Simulation summary

| compound | space group | system | functional | remark | calculated band gap Eg [eV] | lab value |
|---|---|---|---|---|---|---|
| tetragonal Al7PSb6 | I-4m2, no. 119 | uniaxial [100] strain of +1% | r2SCANh | - | 1.56 | - |
| tetragonal ordered PbS0.2Se0.6Te0.2 | I4mm, no. 107 | - | HSE06 | - | 0.80 | - |
| Ca2PbCl6 | P-31m | - | HSE06+D3 | - | 5.09 | - |
| cubic Pb3SiO | Pm-3m, no. 221 | - | PBEsol | - | 0.00 | - |
| trigonal LaAu2CdGa2 | P-3m1, no. 164 | uniaxial [0001] strain of +3% | SCAN | - | 0.00 | - |
| CO2-III | Cmce | - | revM06 | - | 10.20 | - |
| SnGeSSe3 | P21/m | - | B1WC | - | 1.00 | - |
| SrNb2O6 | P-31m | -1.6% biaxial strain in the (0001) plane | mBJ | - | 4.75 | unstrained SrNb2O6 (P21/c): band gap 4.18 eV (powder, UV-vis diffuse reflectance absorption edge) |
| As2S2Se | R3m | -0.5% biaxial strain in the (0001) plane | HSE06+D3 | - | 1.25 | unstrained As2S2Se (amorphous): optical gap 1.79 eV (298 K, photon energy where absorption coefficient is about 8 cm-1, optical transmission) |
| tetragonal Pr2S2Te | I4/mmm, no. 139 | - | PBEsol | - | 0.00 | - |
| trigonal AlAsSiS | P3m1, no. 156 | -0.5% biaxial strain parallel to (0001) | RS-DDH | - | 2.02 | - |
| orthorhombic Pd6FeAl2 | Fmmm, no. 69 | - | PBEsol+SOC | - | 0.00 | - |
| 3R-tantalum disulphide | R3m, no. 160 | +1% strain along [1-100], no Poisson relaxation | r2SCAN+D3(BJ) | - | 0.00 | - |
| tetragonal Ca3HfTiO7 | I4mm, no. 107 | - | TASK | - | 2.64 | - |
| monoclinic indium orthoniobate | P2/c, no. 13 | - | HSE06 | - | 4.81 | - |
| tetragonal HgCoC4N4Se4 | I-4, no. 82 | -0.8% biaxial strain parallel to (001) | LDA | - | 0.65 | - |
| Y3Ir3Sn | Cmcm | - | HSE06 | - | 0.00 | - |
| orthorhombic Sn2Si4C3Ge3 | Pmm2, no. 25 | +1% biaxial strain parallel to (010) | r2SCAN | doubtful: the gap is so narrow that the bands may be crossed or inverted | 0.02 | - |
| rhombohedral AuTaCl6 | R-3, no. 148 | - | HSE06 | - | 2.12 | - |
| orthorhombic ZrSnTe4 | Cmc2_1, no. 36 | uniaxial [010] strain of +2.25% | HSE06+D3 | - | 0.70 | - |
| trigonal Hf3TaBi2As2 | P3m1, no. 156 | - | HSE06 | - | 0.00 | - |
| orthorhombic indium tellurate | Cmce, no. 64 | using the Bi2TeO6 cell parameters | r2SCAN | - | 0.00 | - |
| TiAu6Ag | C2/m | - | PBEsol | - | 0.00 | - |
| tetragonal MnFe2PdPt2 | P4mm, no. 99 | - | PBEsol+DMFT | not the ground state | 0.00 | - |
| B2 calcium monoselenide | - | - | HSE06 | - | 1.57 | CaSe (NaCl type, Fm-3m): band gap 3.85 eV (single crystal, 2 K, indirect, X conduction band to Gamma valence band) |
| tetragonal ordered SrRhGe0.5Si0.5 | P4mm, no. 99 | - | LDA | - | 0.00 | - |
| orthorhombic Ag2HgSnTe4 | Amm2, no. 38 | - | HSE06 | - | 0.00 | - |
| orthorhombic Sc5Sb | Cmmm, no. 65 | external pressure of 1 GPa | MS-PBEl | - | 0.00 | - |
| triclinic Al3In3Se2S4 | P1, no. 1 | - | LDA | - | 0.24 | - |
| zinc blende magnesium selenide | - | - | LDA | - | 2.55 | band gap 4.05 eV (zinc blende, 300 K) |
| cubic Pd7Ni | Fm-3m, no. 225 | moments aligned ferromagnetically | PBEsol | - | 0.00 | - |
| trigonal PbCdZn2Se4 | P3m1, no. 156 | - | revPBE0 | - | 2.53 | - |